Formula  Space group  System  Theory  Result  observed
low-temperature GeS2  Fdd2, No. 43  Ga_Ge defect  r2SCAN+rVV10, against HSE06's band edges  depth of the defect's deepest level from the nearer band edge 1.05 eV; dopant acceptor ionisation energy from the valence-band edge 1.05 eV  -
Zr3O3N2  P-1, No. 2  temperature: 1200  PET-MAD, by classical dynamics at 300 K  linear thermal expansivity at 300 K by molecular dynamics using a universal machine-learned force field 6.8 ppm/°C  -
MnMgCu9TlSb4S13  C2, No. 5  -  HSE06  volume per atom 21.0 Å3/atom  -
Rh  P6_3/mmc, No. 194  -  r2SCAN  weighted surface energy γ̄ (Wulff shape) 2.41 J m-2; dominant facet family's share of the equilibrium crystal shape (ECS) area 39 %; flatness of the Wulff polyhedron 1; degree of elongation of the equilibrium particle shape 1; particle sphericity from the Wulff construction 0.94; formation energy ΔE_f for a 5 nm crystallite 0.278 eV atom⁻¹  -
SmNiO3  R-3  -  r2SCAN+U  bulk modulus 187 GPa  SmNiO3 (Pnma): bulk modulus 167 GPa (powder, synchrotron XRD in a diamond anvil cell)
Sn2HgEuP2  P-3m1, No. 164  -  r2SCAN+rVV10  volume per atom 25.6 Å3/atom  -
Y2Po3  Fddd  -  r2SCAN  modulus of rigidity (G) 20 GPa; Young's modulus E 49 GPa  -
ZnCuRbS2  I-4m2, No. 119  -  r2SCAN+rVV10  calculated smallest valence-to-conduction band separation at the same k-point 1.70 eV  -
ordered Ge0.25Si0.75  P-4m2, No. 115  -  r2SCAN  total magnetic moment per atom 0.00 μB per atom  -
Hf6PtCd  F4132  -  r2SCAN  modulus of rigidity (G) 58 GPa; Young's modulus E 150 GPa  -
Ga2Zn13O16  R-3m, No. 166  -  r2SCAN  volume per atom 10.0 Å3/atom  -
Lu2BaTe4  R-3m, No. 166  -  HSE06  calculated band-gap energy 1.30 eV  -